DFT results

CdTlGaSe2Te2 (C2) / r2SCAN50+SOC / calculated minimum direct band gap: 3.047 eV
ScIn3AlN5 (R3m), +3% uniaxial strain along [1-100], other dimensions held / rev-vdW-DF2 / calculated minimum direct band gap: 0.427 eV
Sc2InGaO6 (P-3m1) / HSE06 / calculated minimum direct band gap: 3.754 eV
α-ZnP2 (P43212), +1.5% shear strain between [001] and [100] / PBEsol / calculated minimum direct band gap: 1.453 eV; vs observed: unstrained ZnP2 (P41212): smallest direct gap = 2.46 eV (optical spectra)
WOCl4 (tungsten tetrachloride oxide) (I4), -1% biaxial strain in the (001) plane / SOGGA / calculated minimum direct band gap: 1.990 eV
Cs2TiCl6 (Fm-3m) / PBEsol / calculated minimum direct band gap: 2.256 eV
Ag4Cl3Br (I-42m) / PBEsol / calculated minimum direct band gap: 0.998 eV
B2PSb (R3m), +0.5% uniaxial strain along [0001] / LDA / calculated minimum direct band gap: 1.166 eV
Be2SSe (I-42d), at 5 GPa / DD-r2SCANH / calculated minimum direct band gap: 4.109 eV
K2BeGeTe4 (I-4) / DD-r2SCANH / calculated minimum direct band gap: 2.397 eV
CdZn2SeTe2 (P3m1) / PBEsol / calculated minimum direct band gap: 0.148 eV
NaLi2P (R3m) / LDA / calculated minimum direct band gap: 0.505 eV
Ba2AgP (R3m) / sX-LDA / calculated minimum direct band gap: 1.191 eV
Mg3MoAs4 (Pmn2_1) / HISS+SOC / calculated minimum direct band gap: 1.414 eV
KLiO (Cmce), +2.25% shear strain between [100] and [010] / PBEsol / calculated minimum direct band gap: 2.603 eV
In4GaBP6 (C222) / HSE06 / calculated minimum direct band gap: 1.362 eV / hole effective mass (harmonic mean over directions): 0.223 m₀
SrSb2SnO6 (R3) / GW (G0W0@r2SCAN) / calculated minimum direct band gap: 4.659 eV
HfAuAl (F-43m) / DD-r2SCANH / calculated minimum direct band gap: 1.175 eV
PbSi5 (C2/m), +2.4% biaxial strain in the (001) plane / HSE06 / calculated minimum direct band gap: 0.691 eV / E_strain: 14.27 meV per atom / ⟨σ_∥⟩ (tension positive): 4.050 GPa
B4CO4 (I-4), at 5 GPa / HSE06 / calculated minimum direct band gap: 7.372 eV
LaBiO2Te (I4mm), on the lattice of LaYO2Te / sX-LDA / calculated minimum direct band gap: 1.899 eV
BeS (beryllium monosulfide) (P4/nmm), on the lattice of BeSe / LDA / calculated minimum direct band gap: 4.433 eV
BeZnS2 (P-4m2), at 3 GPa / GW (G0W0@PBE) / calculated minimum direct band gap: 4.358 eV
Zn2SeTe (P3m1), at 0.5 GPa / HSE06 / calculated minimum direct band gap: 1.464 eV; vs observed: ZnSe0.5Te0.5 (alloy, F-43m) at ambient pressure: band gap = 2.12 eV